crystal & space group & case & functional & remark & result & measured \\
\hline
B2Al5As4Bi3 & No. 160 & under an applied pressure of 2 GPa & DFT-r2SCAN & - & lattice constant a 4.004 Å; lattice constant c 69.94 Å; density 5.557 g/cm³; mean distance to the nearest neighbour 2.409 Å; shortest distance from B to its first shell of neighbours 2.349 Å; longest distance from B to its first shell of neighbours 2.435 Å & - \\
Rh3Al4 & No. 166 & - & DFT-r2SCAN & - & lattice constant a 4.186 Å; lattice constant c 20.21 Å; density 6.769 g/cm³; mean distance to the nearest neighbour 2.514 Å & - \\
Cu3AgPb2Te6 & No. 1 & +3% axial strain in the [001] direction & DFT-r2SCAN & - & lattice constant a 7.564 Å; lattice constant b 7.635 Å; lattice constant c 7.954 Å; density 6.559 g/cm³; mean distance to the nearest neighbour 2.648 Å; shortest distance from Te to its first shell of neighbours 2.548 Å & - \\
3R-TaS2 & R3m & -0.5% biaxial strain in the (0001) plane & r2SCAN+D3(BJ) & - & lattice constant a 3.304 Å; lattice constant c 18.33 Å; density 7.044 g/cm³; mean distance to the nearest neighbour 2.462 Å; shortest distance from S to its first shell of neighbours 2.461 Å; longest distance from S to its first shell of neighbours 2.464 Å & unstrained TaS2 (3-layer polytype, R3m): a = 3.32, c = 17.94 Å (powder X-ray diffraction); unstrained TaS2 (phase not stated): density 6.86 g/cm³ \\
Gd2Ni7AlP3 & No. 119 & - & PBE+U & - & lattice constant a 3.899 Å; lattice constant c 24.00 Å & - \\
rhombohedral Se & No. 148 & under an applied pressure of 1.5 GPa & HSE06+D3 & doubtful: two programs disagree under rev-vdW-DF2 & lattice constant a 11.07 Å; mean distance to the nearest neighbour 2.347 Å; shortest distance from Se to its first shell of neighbours 2.347 Å; longest distance from Se to its first shell of neighbours 2.347 Å & Se (rhombohedral Se6 (cyclohexaselenium), R-3) at ambient pressure: a = 11.362, c = 4.429 Å (293 K, X-ray diffraction) \\
beta-KrF2 & - & - & HSE06+D3 & - & lattice constant a 4.652 Å; lattice constant c 5.852 Å; density 3.194 g/cm³; mean distance to the nearest neighbour 1.878 Å; shortest distance from Kr to its first shell of neighbours 1.878 Å; longest distance from Kr to its first shell of neighbours 1.878 Å & a = 4.585, c = 5.827 Å (193 K); KrF2 (solid): density 3.3 g/cm³ \\
Ge2S3 & No. 62 & - & r2SCAN+rVV10 & - & lattice constant a 8.728 Å; lattice constant b 3.470 Å; lattice constant c 13.62 Å; density 3.888 g/cm³; mean distance to the nearest neighbour 2.390 Å & - \\
Sc4GeSe3 & No. 69 & - & DFT-r2SCAN & - & lattice constant a 7.736 Å; lattice constant b 7.739 Å; lattice constant c 11.03 Å; density 4.924 g/cm³; mean distance to the nearest neighbour 2.702 Å & - \\
MgBeSi2As4 & No. 82 & - & DFT-HSE06 & - & lattice constant a 5.565 Å; lattice constant c 10.87 Å; density 3.838 g/cm³; mean distance to the nearest neighbour 2.349 Å; shortest distance from Mg to its first shell of neighbours 2.542 Å; longest distance from Mg to its first shell of neighbours 2.542 Å & - \\
Pt5SSe4Te5 & No. 156 & biaxial ε_∥ = -0.5%, (0001) plane & r2SCAN+D3(BJ) & - & lattice constant a 3.869 Å; lattice constant c 25.54 Å; density 9.838 g/cm³; mean distance to the nearest neighbour 2.593 Å; shortest distance from Se to its first shell of neighbours 2.542 Å; longest distance from Se to its first shell of neighbours 2.574 Å & - \\
Sc3AlO & Pm-3m & - & DFT-r2SCAN & - & lattice constant a 4.381 Å; density 3.513 g/cm³; mean distance to the nearest neighbour 2.372 Å; shortest distance from O to its first shell of neighbours 2.190 Å; longest distance from O to its first shell of neighbours 2.190 Å & - \\
2H-ScCuO2 & P63/mmc & - & DFT-PBEsol & - & lattice constant a 3.200 Å; lattice constant c 11.30 Å; density 4.656 g/cm³; mean distance to the nearest neighbour 1.888 Å & a = 3.223, c = 11.413 Å (delafossite, 2H) \\
MgTa2O6 & P42/mnm & +3% uniaxial strain along [110] & DFT-HSE06 & - & lattice constant a 4.797 Å; lattice constant c 9.110 Å; density 7.642 g/cm³; mean distance to the nearest neighbour 1.986 Å; shortest distance from Ta to its first shell of neighbours 1.955 Å; longest distance from Ta to its first shell of neighbours 2.032 Å & unstrained MgTa2O6 (trirutile, P42/mnm): a = 4.719, c = 9.2 Å \\
Cd6S5Te & R3 & at 6 GPa & DFT-HSE06 & - & lattice constant a 7.131 Å; lattice constant c 20.15 Å; density 5.402 g/cm³; mean distance to the nearest neighbour 2.498 Å; shortest distance from Cd to its first shell of neighbours 2.462 Å; longest distance from Cd to its first shell of neighbours 2.723 Å & - \\
InGa5Te3Se3 & No. 8 & - & r2SCAN+D3(BJ) & - & lattice constant a 17.15 Å; lattice constant b 3.968 Å; lattice constant c 10.42 Å; density 5.239 g/cm³; mean distance to the nearest neighbour 2.512 Å; β of the conventional cell 104.3 ° & - \\
Cu2ZnGeSTe3 & No. 38 & under an applied pressure of 3 GPa & DFT-r2SCAN & - & lattice constant a 8.250 Å; lattice constant b 8.136 Å; lattice constant c 11.35 Å; density 5.928 g/cm³; mean distance to the nearest neighbour 2.369 Å; shortest distance from S to its first shell of neighbours 2.224 Å & - \\
La2Sn2O7 pyrochlore & - & - & DFT-HSE06 & - & lattice constant a 10.70 Å; density 6.798 g/cm³; mean distance to the nearest neighbour 2.142 Å; shortest distance from La to its first shell of neighbours 2.317 Å; longest distance from La to its first shell of neighbours 2.624 Å & a = 10.711 Å (single crystal, single-crystal X-ray diffraction) \\
Cd4SnSiO8 & P2/m & - & DFT-r2SCAN & - & lattice constant a 5.554 Å; lattice constant b 3.076 Å; lattice constant c 9.760 Å; density 7.218 g/cm³; mean distance to the nearest neighbour 2.036 Å; β of the conventional cell 91.95 ° & - \\
Sn3Ge2Si7 & No. 156 & biaxial ε_∥ = +2%, (11-20) plane & DFT-r2SCAN & - & lattice constant a 4.130 Å; lattice constant c 20.40 Å; density 3.903 g/cm³; mean distance to the nearest neighbour 2.456 Å; shortest distance from Si to its first shell of neighbours 2.371 Å; longest distance from Si to its first shell of neighbours 2.646 Å & - \\
Ag2SnS2Te & No. 36 & - & DFT-HSE06 & - & lattice constant a 12.51 Å; lattice constant b 7.425 Å; lattice constant c 7.111 Å; density 5.290 g/cm³; mean distance to the nearest neighbour 2.507 Å & - \\
Ir3Al & No. 140 & - & DFT-r2SCAN & - & lattice constant a 5.245 Å; lattice constant c 8.190 Å; density 17.79 g/cm³; mean distance to the nearest neighbour 2.536 Å; shortest distance from Ir to its first shell of neighbours 2.507 Å; longest distance from Ir to its first shell of neighbours 3.052 Å & - \\
Ag2Cu2O3 & No. 141 & under an applied pressure of 9 GPa & DFT-r2SCAN & - & lattice constant a 5.700 Å; lattice constant c 10.70 Å; density 7.470 g/cm³; mean distance to the nearest neighbour 1.932 Å; shortest distance from O to its first shell of neighbours 1.872 Å; longest distance from O to its first shell of neighbours 2.040 Å & Ag2Cu2O3 (I41/amd) at ambient pressure: a = 5.898, c = 10.714 Å (single crystal, single-crystal X-ray diffraction) \\
Cu3InSn3Bi & Pmm2 & at 4.5 GPa & DFT-r2SCAN & - & lattice constant a 4.382 Å; lattice constant b 8.120 Å; lattice constant c 4.777 Å; density 8.507 g/cm³; mean distance to the nearest neighbour 2.650 Å; shortest distance from Cu to its first shell of neighbours 2.526 Å & - \\